LaScGa2 [Fm-3m] / PET-OMat-S (machine-learned potential) / atomic volume: 23.1 Å3/atom
orthorhombic W-Ta-Ru compound WTa2Ru5 [Fmm2] / PET-OMat-S (machine-learned potential) / atomic volume: 15.2 Å3/atom
orthorhombic ordered CdSe0.75S0.25 [Amm2] / DFT-HSE06 / atomic volume: 29.6 Å3/atom
rhombohedral Fe-Co-Ni compound FeCo2Ni2 [R-3m] / DFT-PBEsol / atomic volume: 10.5 Å3/atom
tetragonal Ca-Ga compound Ca5Ga [P4/mmm] / DFT-PBEsol / atomic volume: 34.6 Å3/atom
rhombohedral Mg-Ag-Sn compound Mg8Ag6Sn [R-3] / MACE-MPA-0 (machine-learned potential) / atomic volume: 21.7 Å3/atom
cubic Pt-Rh-Al compound PtRh3Al4 [Im-3m] / MACE-MPA-0 (machine-learned potential) / atomic volume: 13.8 Å3/atom
VSnO4 [I41md] / PET-OMat-S (machine-learned potential) / atomic volume: 11.4 Å3/atom
monoclinic Al4GaB5P8As2 [Cm] / MACE-MPA-0 (machine-learned potential) / atomic volume: 16.4 Å3/atom
tetragonal Y-Zr-Cu compound YZr3Cu2 [P4mm] / r2SCAN+D3(BJ) / atomic volume: 20.0 Å3/atom
monoclinic ordered MgGe0.5Si0.5O3 [Cc] / rigid-ion Morse (force field) / atomic volume: 11.6 Å3/atom
NaLiMnI4 [I-4] / PET-OMat-S (machine-learned potential) / atomic volume: 42.7 Å3/atom
orthorhombic Ba-Sr-Pd compound BaSr2Pd2 [Cmc2_1] / SevenNet-0 (machine-learned potential) / atomic volume: 34.9 Å3/atom
Mn2Au4Pd3 [C2/m] / DFT-r2SCAN (remark: not the ground state) / atomic volume: 16.1 Å3/atom
orthorhombic ordered Ga0.25Al0.75Sb0.25P0.25As0.5 [Amm2] / vdW-DF3-opt2 / atomic volume: 24.0 Å3/atom
orthorhombic Sc2SbS [Pnma] / DFT-PBEsol / atomic volume: 21.3 Å3/atom
CsK2Sb [Fm-3m] / DFT-PBEsol / atomic volume: 39.1 Å3/atom
Zn5SeTe4 [Cm] / DFT-PBEsol / atomic volume: 26.6 Å3/atom
HfRhGe [P-62m] / DFT-PBEsol / atomic volume: 16.0 Å3/atom
rhombohedral Ni-Au-Sn compound Ni2AuSn4 [R-3m] / DFT-r2SCAN / atomic volume: 19.7 Å3/atom
orthorhombic ordered Hf1.5Zr0.5MoSi2 [Amm2] / DFT-PBEsol / atomic volume: 16.4 Å3/atom
rutile MgF2 [P4_2/mnm] / r2SCAN+D4 / atomic volume: 10.8 Å3/atom [measured: volume 10.88 Å³/atom (diffraction)]
GeSiO4 [Pc] / rigid-ion Morse (force field) (remark: doubtful) / atomic volume: 18.2 Å3/atom
La4Y4Sc [I4/mmm] / DFT-r2SCAN / atomic volume: 34.1 Å3/atom